Simulation summary

O6 Th1 Tl2 U1 in Fm-3m by r2SCAN+U => mean atomic volume 17.1 Å³ per atom
Mn2 Se1 Te1 in R-3m by DFT (r2SCAN) => mean atomic volume 22.2 Å³ per atom
Eu3Ga2F8 in I4/mmm by r2SCAN+rVV10 => mean atomic volume 15.8 Å³ per atom
KScHfO4 in Pmma by DFT (r2SCAN) => mean atomic volume 16.0 Å³ per atom
Ni1 S8 Zr4 in C2/m by DFT (r2SCAN) => mean atomic volume 20.4 Å³ per atom
Rb2AgTaS4 in Fddd by DFT (r2SCAN) => mean atomic volume 30.3 Å³ per atom [experiment: volume = 29.64 Å³/atom (diffraction)]
Co1 H3 Hf1 in Cmcm by DFT (PBE) => mean atomic volume 7.8 Å³ per atom
RbGd3S5 in Cmcm by DFT (PBE) => mean atomic volume 26.9 Å³ per atom
U3PtP3 in R3m by DFT (r2SCAN) => mean atomic volume 21.7 Å³ per atom
H3 Mn1 Na1 in Pm-3m by DFT (r2SCAN) => mean atomic volume 9.7 Å³ per atom
Ni7 Yb2 in R-3m by DFT (r2SCAN) => mean atomic volume 13.6 Å³ per atom
lead fluoride sulfate (Pb2(SO4)F2) in C2/m by r2SCAN+rVV10 => mean atomic volume 16.1 Å³ per atom [experiment: Pb2(SO4)F2 (C2/c): volume = 14.53 Å³/atom (diffraction)]
hexagonal trisodium bismuthide in P6_3/mmc by DFT (r2SCAN) => mean atomic volume 30.7 Å³ per atom
Ac2 S3 Sn1 Th1 in Cc by r2SCAN+rVV10 => mean atomic volume 27.3 Å³ per atom
P2 S4 Se2 Sn1 in P1 by rev-vdW-DF2 => mean atomic volume 23.8 Å³ per atom
sodium aluminum hexafluoride (Na3AlF6) in R3 by DFT (r2SCAN) => mean atomic volume 11.9 Å³ per atom [experiment: Na3AlF6 (P21/c): volume = 11.72 Å³/atom (diffraction)]